| crystal | space group | system | theory | remark | result | experiment |
|---|---|---|---|---|---|---|
| Li2Ag2VO4 | Amm2 | - | PBE+U | - | largest local spin magnetic moment μ_spin 0.000 μB | - |
| SrFe2ZrO6 | R32 | - | PBEsol | - | largest local spin magnetic moment μ_spin 3.685 μB | - |
| CuGaF4 | R-3m | - | PBE | - | largest local spin magnetic moment μ_spin 0.083 μB | - |
| CrTiCN | R3m | -3% biaxial strain in the (0001) plane, other dimensions held | PBEsol | doubtful | largest local spin magnetic moment μ_spin 0.607 μB | - |
| Sr2ScMnO5F | Pmmm | on the lattice of Sr2GaMnO5F | PBEsol | - | largest local spin magnetic moment μ_spin 2.262 μB | - |
| LaVBiO6 | P-31c | - | PBE+U | - | largest local spin magnetic moment μ_spin 0.300 μB | - |
| Fe2NiAs2O8 | P2_1/c | - | r²SCAN | - | largest local spin magnetic moment μ_spin 3.650 μB | - |
| CoCl2 | - | two-dimensional crystal, +4% uniaxial strain along a shortest lattice vector, other dimensions held | PBE | - | largest local spin magnetic moment μ_spin 2.471 μB; E_strain 5.220 meV atom⁻¹; uniaxial membrane stress (negative in compression) 1.315 N/m | - |
| LiCr3Al8O17 | Cm | - | r²SCAN | - | largest local spin magnetic moment μ_spin 2.830 μB | - |
| FeVO2F4 | P3_1 | - | PBE+U | - | largest local spin magnetic moment μ_spin 4.350 μB | - |
| MnHfO3 | R-3 | - | r2SCAN+rVV10 | - | largest local spin magnetic moment μ_spin 4.528 μB | - |
| KTlCr2F6 | Fm-3m | +1% biaxial strain in the (001) plane | PBEsol | - | largest local spin magnetic moment μ_spin 3.691 μB; E_strain 0.871 meV atom⁻¹; mean in-plane normal stress in the tension-positive convention 1.357 GPa | - |
| Sr3MnV2O9 | P1 | - | r²SCAN | - | largest local spin magnetic moment μ_spin 2.830 μB | - |
| Cd2MnO4 | Fmmm | at 7.5 GPa | PBEsol | - | largest local spin magnetic moment μ_spin 2.455 μB | - |
| Tl2Mn4O9 | C2/m | - | r²SCAN | - | largest local spin magnetic moment μ_spin 3.210 μB | - |
| CsCuMnF5 | Imma | - | PBE+U | - | largest local spin magnetic moment μ_spin 4.590 μB | - |
| Ho2O2S | P-3m1 | - | PBE | - | largest local spin magnetic moment μ_spin 3.835 μB | ordered moment = 7.9 μB (for Ho, 1.5 K) |
| Ba5Nb4MnO15 | R-3m | - | r²SCAN | - | largest local spin magnetic moment μ_spin 4.480 μB | - |
| HfCrO4 | P2_1/c | - | r²SCAN | - | largest local spin magnetic moment μ_spin 2.090 μB | - |
| K2Mn2CoO4 | C2/c | - | PBE+U | - | largest local spin magnetic moment μ_spin 4.490 μB | - |
| NaCrTeS4 | P2/m | -4.5% uniaxial strain along [010] | PBE | - | largest local spin magnetic moment μ_spin 2.825 μB; E_strain 14.53 meV atom⁻¹; σ_uniaxial (tensile > 0) -4.335 GPa | - |
| CrCl3 | - | two-dimensional crystal, +3% biaxial strain in its plane | PBE | - | largest local spin magnetic moment μ_spin 3.166 μB; E_strain 10.50 meV atom⁻¹; mean in-plane 2D stress (positive = tensile) 1.334 N/m | - |
| Ca3NiIrO6 | R-3c | - | r²SCAN | - | largest local spin magnetic moment μ_spin 1.580 μB | - |
| TlNiAlF6 | P-31c | - | PBE+U | - | largest local spin magnetic moment μ_spin 1.860 μB | - |
| Ag2NiInF7 | Imma | - | PBE+U | - | largest local spin magnetic moment μ_spin 1.840 μB | - |
| TiV2NbO8 | Cmmm | +2.4% biaxial strain in the (100) plane | HSE06 | - | largest local spin magnetic moment μ_spin 1.185 μB | - |
| ScFe2Al2O7 | C2/c | - | r²SCAN | - | largest local spin magnetic moment μ_spin 3.870 μB | - |
| monoclinic Li2MnO3 | - | -3% biaxial strain in the (001) plane | LDA | - | largest local spin magnetic moment μ_spin 2.476 μB; E_strain 16.13 meV atom⁻¹; mean in-plane normal stress in the tension-positive convention -10.94 GPa | unstrained Li2MnO3 (C2/m): ordered moment = 2.296 μB (single crystal, for Mn, 10 K, single-crystal neutron diffraction) |
| Sr2MnTl2O6 | I4/mmm | - | PBE+U | - | largest local spin magnetic moment μ_spin 3.830 μB | - |
| MnPS3 | - | two-dimensional crystal, +1.5% biaxial strain in its plane | HSEsol | - | largest local spin magnetic moment μ_spin 4.512 μB | - |
| CrPSe4 | - | two-dimensional crystal, +1.5% biaxial strain in its plane | PBEsol | - | largest local spin magnetic moment μ_spin 2.816 μB; E_strain 3.171 meV atom⁻¹; mean in-plane 2D stress (positive = tensile) 0.954 N/m | - |
| Ti2AlSe4 | Fd-3m | at 9 GPa | SCAN | doubtful | largest local spin magnetic moment μ_spin 1.040 μB | - |